Computed values

- Hg₂ZnSTe₂ (space group #156): PBE (remark: without LO-TO splitting) highest Γ-point phonon frequency 237 1/cm
- PbIn₂O₄ (space group #40): MACE-MPA-0 (machine-learned potential) (remark: without LO-TO splitting) highest Γ-point phonon frequency 596 1/cm
- ScCd (space group #221), same cell size and shape as AuCd: r2SCAN (remark: without LO-TO splitting) highest Γ-point phonon frequency 224 1/cm
- TiSnSe₄ (space group #156), uniaxial strain ∥ [0001]: +2.25%, transverse dimensions constant: LDA (remark: without LO-TO splitting) highest Γ-point phonon frequency 273 1/cm
- InAl₂Sb₃ (space group #119), same cell size and shape as GaAl₂Sb₃: PBEsol (remark: without LO-TO splitting) highest Γ-point phonon frequency 342 1/cm
- wurtzite SiC, (0001) biaxial strain, ε = +1%: PBEsol (remark: without LO-TO splitting) highest Γ-point phonon frequency 817 1/cm [observed: unstrained SiC (3-layer polytype, F-43m): highest zone-centre phonon 795 cm⁻¹ (Raman)]
- hexagonal-diamond Ge (space group #194), (0001) biaxial strain, ε = -2%: Tersoff (force field) (remark: without LO-TO splitting) highest Γ-point phonon frequency 348 1/cm [observed: unstrained Ge (4-layer polytype, P63/mmc): highest zone-centre phonon 299 cm⁻¹ (powder, Raman)]
- Li3Zn (space group Fm-3m): vdW-DF2 (remark: without LO-TO splitting) highest Γ-point phonon frequency 379 1/cm
- omega-phase Ti, under 4 GPa pressure: MEAM (force field) (remark: without LO-TO splitting) highest Γ-point phonon frequency 266 1/cm
- CsGeBrI2 (space group Cm): MACE-MPA-0 (machine-learned potential) (remark: without LO-TO splitting) highest Γ-point phonon frequency 177 1/cm
- HfTi₅N₆ (space group #2): PBE (remark: doubtful: it relaxed to a cell whose proportions differ from the given one's by over 8%; without LO-TO splitting) highest Γ-point phonon frequency 626 1/cm
- TaWS₄, isolated sheet, uniaxial strain of +1.5% in the sheet plane, transverse to the shortest primitive vector, no Poisson relaxation: MACE-MPA-0 (machine-learned potential) (remark: without LO-TO splitting) highest Γ-point phonon frequency 383 1/cm
- In₃AsSb₂ (space group #44): PBEsol (remark: without LO-TO splitting) highest Γ-point phonon frequency 208 1/cm
- BePb₂S₂Se (space group #156): PET-OMAD-S (machine-learned potential) (remark: without LO-TO splitting) highest Γ-point phonon frequency 438 1/cm
- LuHgSn (space group #216): SevenNet-0 (machine-learned potential) (remark: without LO-TO splitting) highest Γ-point phonon frequency 121 1/cm
- HgZnO₂ (space group #160): PBEsol (remark: without LO-TO splitting) highest Γ-point phonon frequency 560 1/cm